Calculated properties

r2SCAN gives Re3TaTi in No. 42 a cell parameter a of 3.125 Å, a lattice parameter b of 4.520 Å, a c of 21.89 Å, a D_calc of 16.91 g/cc, an avg. NN distance rNN of 2.672 Å and a shortest Ta–neighbor distance in the first coordination shell of 2.726 Å.
PBEsol gives AlInZrHf in No. 99 a lowest Γ-point phonon frequency excluding acoustic modes (imaginary reported as negative) of 91.19 cm⁻¹.
PET-OMat-S (machine-learned potential) predicts that TiZrC2 in No. 164 has an elastic modulus C44 of 164.9 GPa, a Poisson's ratio from the Hill-averaged bulk and shear moduli of 0.209, a longitudinal sound velocity vl (polycrystalline) of 8.731 km/s, a polycrystalline shear wave velocity of 5.296 km/s and a Debye temperature derived from elastic moduli of 768.6 K.
rVV10 gives SnHgS2 in No. 38 a density of states N(E) averaged over approximately EF ± 0.2 eV of 0.406 states/eV per atom and a ⟨vF⟩ of 6.612 10⁵ m/s.
r2SCAN predicts that NbW4CrN6 in P-6m2 (spins alternating (0001) planes) (remark: doubtful: the cells may be in different spin or electronic states, so their differences needn't come from the stated change) has an energy referenced to the state obtained from a ferromagnetic (FM) initial guess of -4.71 meV per Cr atom.
HSE06 predicts that Al8Ga4PtPdLa2 in No. 139 has an average volume per atom of 18.9 Å³ per atom.
MACE-MPA-0 (machine-learned potential) gives InPt4La2Si3 in No. 115 (+1% isotropic strain within the (001) plane) an elastic strain energy of 1.268 meV atom⁻¹ and a direction-averaged in-plane stress σip (positive for tension) of 1.034 GPa.
r2SCAN gives Pb2ZnSnSe2S2 in Pm (remark: doubtful: it includes the strain energy of another functional's geometry) a heat of formation of -0.55 eV per atom.
As measured, C14H4F6N4 (P-1) has a = 4.693, b = 8.435, c = 8.485 Å (single crystal, 100 K, single-crystal X-ray diffraction, on the paper's own axes). r2SCAN+D3(BJ) predicts that C14H4F6N4 in No. 2 has a lattice parameter b of 8.389 Å, a c of 8.516 Å, a D_calc of 1.886 g/cc and an avg. NN distance rNN of 1.268 Å.
PET-MAD-S 1.6 (machine-learned potential) predicts that PtIr3Nb4 in No. 10 (at 2.5 GPa) has an average volume per atom of 15.9 Å³ per atom.
PET-OMat-S (machine-learned potential) predicts that Ni2Pt3CoFe2 in No. 160 has a heat of formation of -0.02 eV per atom.
SevenNet-0+D3(BJ) (machine-learned potential) gives TiP2O6F2 in No. 147 a Hill-averaged shear modulus GH of 20.55 GPa, a polycrystalline Young's modulus (Hill) of 48.36 GPa, an elastic modulus C11 of 89.35 GPa, an elastic modulus C12 of -10.09 GPa, an elastic modulus C13 of 19.25 GPa and an elastic modulus C33 of 21.46 GPa.
PET-OMat-S (machine-learned potential) gives Ge3SeTe2 in Pmmn (-1.2% uniaxial strain along [100]) an average volume per atom of 26.3 Å³ per atom.
vdW-DF3-opt1 predicts that PdPt3Si4 in P-1 (-3% uniaxial strain along [100]) has a computed band gap of 0.00 eV.
PBEsol gives Ir3Ru3ZrHf2Sc3 in No. 44 (-1.5% isotropic strain within the (010) plane) an average volume per atom of 16.2 Å³ per atom.
HSE06 gives Hg2Mg3SeTe4 in No. 160 (constrained to the Cd3Hg2SeTe4 lattice) a computed band gap of 1.10 eV.